Simulation summary

| Formula | Symmetry | System | Functional | Remark | Result | expt. |
|---|---|---|---|---|---|---|
| zirconium platinum sulfide (ZrPtS₄) | P2/m | -0.8% isotropic strain within the (100) plane | PBE+D3(BJ)-ATM | - | E(ε) − E(0) 1.139 meV/atom; average in-plane stress (σxx + σyy)/2 (tensile > 0) -1.152 GPa | - |
| cesium sodium lead fluoride (CsNaPb₂F₆) | R3 | - | HSE06@PBE | - | theoretical minimum direct band gap 5.108 eV | - |
| intermetallic AgZn | Pm-3m | using the HfZn cell parameters | optB88-vdW | - | theoretical band gap Eg 0.00 eV | unstrained AgZn (phase not stated): band gap 0 eV (metallic, no gap) |
| intermetallic FeCoPtNi | Pmmm | - | r2SCAN meta-GGA | doubtful: it includes the strain energy of another functional's geometry | formation energy from the elements -0.22 eV atom⁻¹ | - |
| beta-NiZn | Pm-3m | - | DFT (PBEsol) | - | D_calc 8.978 g cm⁻³; mean nearest-neighbour (NN) spacing 2.461 Å; lattice parameter a 2.842 Å; average of the 8 shortest interatomic distances from the Ni site 2.461 Å | a = 2.908 Å (β, B2) |
| Ge₂N₄Si | Cc | - | B3LYP | - | theoretical minimum direct band gap 4.466 eV | - |
| CrPSe4 | - | sheet, +6% biaxial strain in its plane | DFT (PBEsol) | - | mean nearest-neighbour (NN) spacing 2.289 Å; thickness excluding van der Waals radii 3.558 Å; smallest first-neighbour distance of phosphorus 2.206 Å; maximum distance from P to its first-shell neighbors 2.332 Å | - |
| titanium tantalum niobium selenide (Ti₂TaNbSe₈) | C2/m | - | DFT-LDA | - | formation energy from the elements -0.87 eV atom⁻¹ | - |
| O₇SiY₂Zr | Cm | - | MACE-MPA-0 (machine-learned potential) | - | Voigt–Reuss–Hill shear modulus 37.58 GPa; polycrystalline Young's modulus (Hill) 100.3 GPa; Hill-averaged Poisson ratio 0.335; longitudinal sound velocity vl (polycrystalline) 6.080 km/s; transverse sound velocity vt of the polycrystalline aggregate 3.029 km/s; ΘD (elastic) 409.6 K | - |
| tin germanide (SnGe) | Fmmm | +4.5% isotropic strain within the (001) plane | MACE-MPA-0 (machine-learned potential) | - | volume 24.3 Å³ per atom | - |
| potassium strontium calcium phosphide (K₅SrCaP₃) | I-4m2 | - | PET-OMat-S+D3(BJ) (machine-learned potential) | - | formation energy from the elements -0.54 eV atom⁻¹ | - |
| manganese cobalt tungsten oxide (MnCoW₂O₈) | P2 | - | DFT (PBEsol) | - | lattice parameter a 4.631 Å; unit-cell edge length b 5.670 Å; lattice parameter c 4.943 Å; D_calc 7.799 g cm⁻³; mean nearest-neighbour (NN) spacing 1.894 Å; lattice parameter β (conventional cell) 90.43 ° | - |
| Al5Sb3Bi2 | R3m | - | PET-OMat-S (machine-learned potential) | without LO-TO splitting | highest Γ-point phonon frequency 309 cm⁻¹ | - |
| bismuth selenide (Bi₂Se₃) | Pnma | - | DFT-LDA | - | theoretical band gap Eg 0.80 eV | Bi2Se3 (tetradymite, R-3m): band gap 0.27 eV (298 K) |
| La₂MoSbTe₂ | P-4m2 | - | optB88-vdW | - | average DOS within approximately ±0.2 eV of the Fermi level 0.979 states/eV per atom | - |
| NaInS2 | R-3m | - | DFT (PBEsol) | - | volume 20.7 Å³ per atom | volume 20.76 Å³/atom (diffraction) |
| intermetallic TiNbCu₂ | P4mm | using the TiMoCu₂ cell parameters | r2SCAN meta-GGA | - | mean nearest-neighbour (NN) spacing 2.555 Å; average of the 14 shortest interatomic distances from the Nb site 2.849 Å | - |
| HfMgO₆SiZn | R3 | - | MACE-MPA-0 (machine-learned potential) | - | bulk modulus K 147 GPa | - |
| intermetallic Li₃Cd | Fm-3m | - | DFT-LDA | - | average DOS within approximately ±0.2 eV of the Fermi level 0.430 states/eV per atom; average band velocity magnitude at EF 7.942 10⁵ m/s | - |
| 14H-CSi | P3m1 | - | DFT (PBEsol) | - | volume 10.4 Å³ per atom | volume 10.35 Å³/atom (diffraction) |
| F₂NNa₄P | P3m1 | at 9 GPa | DFT-LDA | - | average DOS within approximately ±0.2 eV of the Fermi level 0.144 states/eV per atom | - |
| TiTaWN3 | Pm | - | DFT (PBEsol) | - | formation energy from the elements -1.28 eV atom⁻¹ | - |
| Mg4AsI5 | P-62m | - | SevenNet-l3i5 (machine-learned potential) | - | Voigt–Reuss–Hill shear modulus 6.78 GPa; polycrystalline Young's modulus (Hill) 18.60 GPa; single-crystal elastic constant C11 28.67 GPa; single-crystal elastic constant C12 25.26 GPa; single-crystal elastic constant C13 13.85 GPa; single-crystal elastic constant C33 56.27 GPa | - |
| strontium ruthenium oxide (SrRuO₃) | C2/m | - | DFT (PBE) | - | shortest interatomic distance involving Ru 1.950 Å | - |
| manganese cadmium oxide (Mn₃Cd₃O₈) | C2/m | +0.75% [010] uniaxial strain | DFT (PBEsol) | doubtful | average DOS within approximately ±0.4 eV of the Fermi level 0.268 states/eV per atom; spin polarisation in the vicinity of the Fermi level -5.67 % | - |
| intermetallic Ag₄GaAl₇ | R3m | - | DFT (PBEsol) | - | average DOS within approximately ±0.4 eV of the Fermi level 0.303 states/eV per atom | - |
| In2GaAs3 | Cc | - | HSEsol | - | theoretical band gap Eg 0.27 eV | - |
| Al3In | I4/mmm | - | PET-OMat-S (machine-learned potential) | - | lowest q = 0 optical phonon frequency ν_opt (minus sign if imaginary) 121.6 cm⁻¹ | - |
| Pb₄SSe₃ | P-6m2 | - | DFT (PBEsol) | without LO-TO splitting | highest Γ-point phonon frequency 176 cm⁻¹ | - |
| C₈Si₇Sn | R3m | +2% strain along [11-20], no Poisson relaxation | GFN1-xTB (tight binding) | doubtful | conduction-band effective mass 0.68 m₀ | - |
| PS₂SbTa₂ | Cm | [010]–[100] shear strain: +0.75% | PW91 | - | average DOS within approximately ±0.2 eV of the Fermi level 0.335 states/eV per atom | - |
| indium gallium aluminum nitride (InGa₂Al₃N₆) | Cm | - | HSE06@PBE | - | theoretical minimum direct band gap 3.064 eV | - |